r2SCAN+rVV10 gives CsSnI3 in C2/m a volume per atom of 46.1 Å^3/atom. In the lab, CsSnI3 (Pnma) shows a volume of 43.59 Å³/atom (300 K, diffraction).
hybrid DFT (HSE06) gives BiBO3 in P21/c a volume per atom of 13.4 Å^3/atom. In the lab, it shows a volume of 13.07 Å³/atom (diffraction).
r2SCAN+rVV10 predicts that Ra3(O2)F4 in P21/c has a volumetric mass density of 7.13 g/cm3 and a cohesive energy of 4.97 eV/atom.
DFT (r2SCAN) gives RbC2N3 in R3 (NM calculation) a compression modulus of 57 GPa.
DFT (r2SCAN) gives Cs2CrSe2 in Immm a largest local moment of 3.53 μB, a saturation magnetization of 0.00 T and a magnetic energy difference ΔE = E_other − EFM (lowest-energy other order) of -1 meV per magnetic atom.
r2SCAN+rVV10 gives Sr3P2S8 in P-3m1 a formation enthalpy of -1.39 eV/atom.
an optimally tuned hybrid (PBE-based) predicts that SnO in P213 has a tuned amount of Fock exchange in the short range of 32.3 % and a Wannier spread Ω of the orbital used for tuning of 2.53 Å².
DFT (PBE) predicts that rock-salt MgO has a shear modulus of 117 GPa and a Young's modulus of 279 GPa. In the lab, MgO (Fm-3m) shows a shear modulus of 130.8 GPa (periclase, 298 K) and a Young's modulus of 310 GPa (at room temperature, on a single crystal).
r2SCAN+rVV10 predicts that BaSbP in P21/m has a volume per atom of 30.5 Å^3/atom.
DFT (PBE) predicts that LuHfS2 in P63/mmc has a compression modulus of 119 GPa.
DFT (r2SCAN) gives CsBi2O5F in I41md a volume per atom of 18.0 Å^3/atom.
DFT (r2SCAN) predicts that GdCuSi in P-6m2 has a volume per atom of 19.2 Å^3/atom.
DFT (r2SCAN) gives Li8Sb2O9 in P-1 (NM calculation) a volumetric mass density of 4.02 g/cm3 and a cohesive energy of 4.31 eV/atom.
r2SCAN+D3 predicts that Lu2(CN2)3 in R32 has a formation enthalpy of -0.89 eV/atom.
r2SCAN+rVV10 predicts that hexagonal perovskite RbMgH3 in P63/mmc has a formation enthalpy of -0.36 eV/atom.
derived from the RPA on formation and cohesion (on PBEsol's orbitals) gives AgCu3S5 in R3m a random-phase approximation (RPA) formation energy E_f normalized per S atom of -0.22 eV.
DFT (PBEsol) gives V2As in P4/nmm a net magnetization of 0.00 μB/atom.
r2SCAN+rVV10 gives SrCdSb2 in Pnma a net magnetization of 0.00 μB/atom.
r2SCAN+U gives Y2MnO4(AsO4) in I-4m2 a largest local moment of 1.53 μB, a saturation magnetization of 0.00 T and a magnetic energy difference ΔE = E_other − EFM (lowest-energy other order) of -1 meV per magnetic atom.
DFT (r2SCAN) predicts that BaMn2AsO6 in Cm has a volumetric mass density of 5.49 g/cm3, an E_compound − E_competing phases of 162 meV/atom and a cohesive energy of 4.88 eV/atom.
DFT (r2SCAN) predicts that HP-Bi2O3 in P31c has a volumetric mass density of 9.64 g/cm3, an E_compound − E_competing phases of 35 meV/atom and a cohesive energy of 3.87 eV/atom. In the lab, Bi2O3 (P21/c) shows a cohesive energy of 1735.6 kJ/mol (298 K, standard enthalpy of atomisation). In the lab, Bi2O3 (α (bismite), P21/c) shows a density of 9.371 g/cm³ (X-ray).
DFT (PBEsol) gives NbMo3Co3 in P-6m2 a net magnetization of 0.00 μB/atom.
DFT (r2SCAN) predicts that Cs3Er2F9 in R3m has a formation enthalpy of -3.80 eV/atom.
r2SCAN with spin-orbit coupling in second variation predicts that FeIr3 in Pm-3m has an orbital magnetic moment of the most magnetic atom (r2SCAN) of 0.075 μB.